Computed values

| crystal | symmetry | case | measured | theory | remark | result |
|---|---|---|---|---|---|---|
| Ca₄Mg₃Al₅ | P6₃/mmc, #194 | - | - | r²SCAN+rVV10 | - | net magnetic moment μ 0.0 μB per atom |
| GdMgIn | P-62m, #189 | (11-21) facet | - | r²SCAN | - | molecular H₂O adsorption energy (DFT, r2SCAN) -0.91 eV |
| Zr3TiO8 | I-42m | (001) surface | - | RPBE | - | H adsorption energy (RPBE) 0.69 eV |
| GdPd2Si2 | I4/mmm | - | - | r²SCAN | - | largest atom-resolved magnetic moment 7.11 μB; saturation magnetization 0.00 T; Fermi-level spin polarization magnitude 0.00 %; energy by which FM order is favored over the best competing order -12 meV per magnetic atom |
| Au₂GaTe₃ | Cc, #9 | - | - | r²SCAN | - | crystal density 7.81 g/cm^3; energy relative to competing phases 54 meV atom⁻¹; cohesive energy per atom 2.93 eV per atom; electronic density of states at the Fermi level N(EF) 0.39 per eV per atom |
| Sr2GaSbO6 | I4/m | - | - | r²SCAN | - | ε_elec from r2SCAN 3.99 |
| Ag₂CdSnS₄ | I-42m, #121 | - | - | HSE | - | calculated band gap Eg 1.3 eV |
| KLaGeSe₄ | P2₁, #4 | - | - | DD-r²SCANH with spin-orbit coupling | - | calculated band gap Eg 3.0 eV |
| Bi₅S₇ | C2/m, #12 | (001) facet | - | RPBE | relaxed again to a c axis 9% longer than its try's | CO adsorption energy (RPBE) -0.05 eV |
| Zr₃AlC | Cmcm, #63 | dilute limit of Sn doping | - | r²SCAN | - | solution enthalpy ΔH_sol of tin -1.80 eV; enthalpy of dissolution per Sn atom at saturation -0.07 eV; volume change per Sn solute atom 3.9 Å3 |
| ilmenite-type MgGeO3 | R-3 | - | MgGeO3 (Pbca): optical gap 5.68 eV (polycrystal, 295 K, diffuse reflectance) | HSE | - | calculated Eg^dir 6.04 eV |
| LaSb₃O₉ | Cmcm, #63 | - | - | HSE | - | net magnetic moment μ 0.0 μB per atom |
| YSc₂Te | Cmcm, #63 | - | - | GGA-PBEsol | - | crystal density 5.18 g/cm^3; energy relative to competing phases 27 meV atom⁻¹; electronic density of states at the Fermi level N(EF) 1.10 per eV per atom |
| Bi₄Mg₈ZnO₁₈ | P3, #143 | without spin polarization | - | r²SCAN | - | crystal density 6.44 g/cm^3; cohesive energy per atom 4.44 eV per atom |
| Ca₃YTe₄ | R-3m, #166 | - | - | r²SCAN+rVV10 | - | formation enthalpy -1.8 eV per atom |
| Lu₂Mo₄O₁₅ | P2₁/c, #14 | - | - | HSE | - | calculated Eg^dir 4.84 eV |
| Th₄Ge₃N₂ | C2/m, #12 | - | - | r²SCAN+rVV10 | - | mean atomic volume 24 Å³/atom |
| MnSn₁₅O₃₂ | Fmmm, #69 | - | - | r²SCANh | - | formation enthalpy -1.9 eV per atom |
| HfZrSb | Pnma, #62 | (101) facet | - | r²SCAN | - | surface energy per unit area 1.4 J/m² |
| ZrFeAl | Amm2, #38 | (110) facet | - | r²SCAN | - | surface energy per unit area 2.0 J/m² |
| Nb₂Te₂S | P2₁/m, #11 | - | - | r²SCAN+rVV10 | - | net magnetic moment μ 0.0 μB per atom |
| ordered Sr₀.₂Ca₀.₈O | C2/m, #12 | - | - | DD-r²SCANH with spin-orbit coupling | - | calculated band gap Eg 6.5 eV |
| Al₁₁O₁₅N | P1, #1 | - | - | the study of doping limits (r²SCAN, against HSE06's band edges) | - | n-type dopability limit below the conduction-band minimum (CBM) 1.55 eV; Fermi-level limit for hole doping, measured upward from the top of the valence band 3.23 eV |
| Li₆Mn₂O₇ | C2/c, #15 | - | - | r²SCAN+U | - | net magnetic moment μ 0.0 μB per atom |